Computed values

Crystal & Symmetry & System & Theory & Remark & Result & lab value \\
\hline
YAlS3 & Imma & - & HSE06@PBE & - & computed band gap 2.19 eV & - \\
CdBaF4 & R-3m & - & GGA-PBEsol & - & volume 16.1 Å³ per atom & - \\
AlWN2 & P-3m1 & - & LDA & - & density of states within about 0.2 eV of the Fermi level 0.233 states/eV per atom; mean Fermi velocity 7.332 10⁵ m/s & - \\
cubic Laves phase Pd2Sr & Fd-3m & - & PET-MAD-S 1.6 (machine-learned potential) & - & volume 20.2 Å³ per atom & volume = 19.77 Å³/atom (diffraction) \\
ordered HfSSe0.5Te0.5 & P3m1 & with the lattice vectors of Mo2S2SeTe & r2SCAN+D3(BJ) & - & density of states within about 0.2 eV of the Fermi level 0.576 states/eV per atom & - \\
In5N4As & R3m & - & PET-MAD-S 1.6 (machine-learned potential) & - & shear modulus (Hill average) 38.42 GPa; Young's modulus (Hill average) 103.2 GPa; elastic constant C11 167.3 GPa; elastic constant C12 86.18 GPa; elastic constant C13 69.01 GPa; elastic constant C33 207.8 GPa & - \\
W3Hf3Sb2 & R32 & - & r²SCAN & - & formation energy 0.02 eV per atom & - \\
In8WSSe6 & P3m1 & at 1.5 GPa & LDA & - & density of states within about 0.4 eV of the Fermi level 0.271 states/eV per atom & - \\
ordered ZnSnP1.5As0.5 & C2 & +1% (010) biaxial strain & GGA-PBE & - & volume 24.5 Å³ per atom & - \\
Si & - & - & GW (G0W0@PBE) & - & computed smallest direct gap 3.213 eV & smallest direct gap = 3.4 eV (298 K, at Γ) \\
ordered AlTa0.5Nb0.5O4 & Cm & +0.75% (001) biaxial strain & GGA-PBE & - & electron effective mass 1.60 electron masses & - \\
ordered BaHf0.5Zr0.25Ti0.25O3 & I4mm & uniaxially strained by -1.5% along [100] & revPBE & - & electron effective mass 0.75 electron masses & - \\
ordered Mo0.5W0.5S2 & P-6m2 & +1% (0001) biaxial strain & PET-OMat-S+D3(BJ) (machine-learned potential) & - & energy relative to the unstrained cell 2.777 meV/atom; mean in-plane stress, positive in tension 2.550 GPa & - \\
GeSi2 & I-4m2 & uniaxially strained by -1% along [001] & Tersoff (force field) & - & energy relative to the unstrained cell 0.663 meV/atom; uniaxial stress, positive in tension -1.013 GPa & - \\
Y5Si3H & P63/mcm & - & GGA-PBE & - & density 4.531 g/cm³; mean distance to the nearest neighbour 2.812 Å; lattice constant a 8.464 Å; lattice constant c 6.258 Å; mean distance from the H site to its 6 nearest neighbours 2.635 Å & - \\
famatinite-type Cu3AsSe4 & - & -0.75% (100) biaxial strain & GGA-PBE & - & volume 22.1 Å³ per atom & - \\
K6Si2O7 & P21/c & +4.5% (100) biaxial strain & r²SCAN & - & longest distance from O to its first shell of neighbours 1.697 Å; strain normal to the (100) plane -3.522 % & - \\
Cs2Pb2F3I3 & Pmm2 & - & GGA-PBE & doubtful & hole mass (harmonic mean over directions) 1.072 m_e & - \\
TaHfN2 & P-6m2 & - & GGA-PBE & - & volume 11.2 Å³ per atom & - \\
2H-GaCuO2 & - & - & PBE+D3(BJ) & - & formation energy -1.34 eV per atom & - \\
cubic Na3SbSe4 & - & +1.2% (001) biaxial strain & GGA-PBE & doubtful & mean electronic relative permittivity 5.954; long-wavelength refractive index (mean over directions) 2.440 & - \\
Sr2NbTiO6 & P4/mmm & - & GGA-PBE & - & volume 12.8 Å³ per atom & - \\
VZr2HfO8 & I-42m & - & PET-OMat-S (machine-learned potential) & - & volume 11.2 Å³ per atom & - \\
FeLiCs4Br8 & P4/mmm & +1.5% (001) biaxial strain & GGA-PBEsol & - & lattice constant a 8.092 Å; lattice constant c 9.263 Å; density 3.377 g/cm³; mean distance to the nearest neighbour 2.786 Å; shortest distance from Fe to its first shell of neighbours 2.342 Å; longest distance from Fe to its first shell of neighbours 2.342 Å & - \\
SnAuAg2 & Pmm2 & - & GGA-PBEsol & - & density of states within about 0.2 eV of the Fermi level 0.260 states/eV per atom & - \\
AuNi4Co2Fe & Pmm2 & - & vdW-DF2 & - & density of states within about 0.2 eV of the Fermi level 0.950 states/eV per atom; spin polarisation near the Fermi level -69.44 %; largest spin moment on one atom 2.649 μB & - \\
NiMnZnO4 & Imma & - & HSE & - & magnetic moment 0.14 μB per atom & NiMnZnO4 (spinel, Fd-3m): saturation moment per atom = 0.124 μB (4.2 K) \\
marcasite-type NiSb2 & - & -1.2% (001) biaxial strain & MACE-MPA-0 (machine-learned potential) & - & volume 21.3 Å³ per atom & unstrained NiSb2 (Pnnm): volume = 20.95 Å³/atom (diffraction) \\
ordered Zr0.5Ti0.5VCo2Si2 & Pm & +2% (001) biaxial strain & PET-OMat-S (machine-learned potential) & - & energy relative to the unstrained cell 8.918 meV/atom; mean in-plane stress, positive in tension 5.386 GPa & - \\
Ti12Pb2TlSn & P-6m2 & - & GGA-PBE & doubtful: it includes the strain energy of another functional's geometry & formation energy -0.08 eV per atom & - \\
ordered Ta0.5Nb0.5N & C2 & uniaxially strained by -2.4% along [100] & GGA-PBE & doubtful & electron effective mass 0.48 electron masses & - \\
Ta2TiGe2Si4 & C2 & - & GGA-PBE & - & density of states within about 0.2 eV of the Fermi level 0.256 states/eV per atom & - \\